Simulation summary

Within HSE06@PBE, ZrSi2N4 (Cc) is found to have a calculated E_g of 3.1 eV. Within Stillinger-Weber (force field), a 2D sheet of Mo2S3Se (-0.75% uniaxial strain along a shortest lattice vector) is found to have a strain energy of 0.494 meV/atom and an in-plane uniaxial stress (+ tensile, − compressive) of -0.730 N/m. B2NAs (P-6m2) (on the lattice of B2NP) was studied in r2SCAN, where its DOS near E_F (about ±0.2 eV) equals 0.010 states/eV per atom. Cu2GaAlO4 (P-3m1) was studied in PBEsol, where its bulk modulus B_0 equals 174 GPa. Within r2SCAN, Ba3Sn2 (P43212) (remark: doubtful: the k-points may have missed a band edge, or a crossing of bands) is found to have an average electron effective mass of 1.16 mₑ. HfTa2O6 (P-3m1) (on the lattice of HfZr2O6) was studied in PBEsol, where its average nearest-neighbor distance ⟨d_NN⟩ equals 2.172 Å and its average Ta-site bond length (8 nearest neighbors) equals 2.179 Å. B2 ZrIr was studied in r2SCAN (remark: doubtful), where its DOS near E_F (about ±0.2 eV) equals 0.983 states/eV per atom and its average electron speed at the Fermi level equals 5.254 10⁵ m/s. Within PBE, Mg6S3Se2Te (Cm) is found to have a calculated minimum direct band gap of 2.110 eV. GaAlAsSb (P3m1) (at 1.5 GPa) was studied in CHGNet 0.3.0 (machine-learned potential), where its lowest q = 0 optical phonon frequency ν_opt (minus sign if imaginary) equals 28.88 cm^-1. Within RPBE, Ba3IrMn2O9 (R3m) (-4.5% biaxial strain in the (0001) plane, other dimensions held) is found to have a magnetic moment of 0.1 Bohr magnetons per atom. Within rev-vdW-DF2, ScGe2SbTe5 (P3m1) (+3% biaxial strain in the (0001) plane, other dimensions held) is found to have a strain energy of 15.79 meV/atom and an average in-plane stress (σ_xx + σ_yy)/2 (tensile > 0) of 2.670 GPa. Within PBEsol, LuTaO4 (P-4m2) is found to have a mean atomic volume of 11 Å^3/atom. Measurements on LuTaO4 (P2/c) find a volume of 11.92 Å³/atom (diffraction).